C4H7Cl3O (P21/c): theory against experiment

Volume: experiment: 13.40 Å³/atom (150 K, diffraction) | calculated: r2SCAN+rVV10 12.33 Å³/atom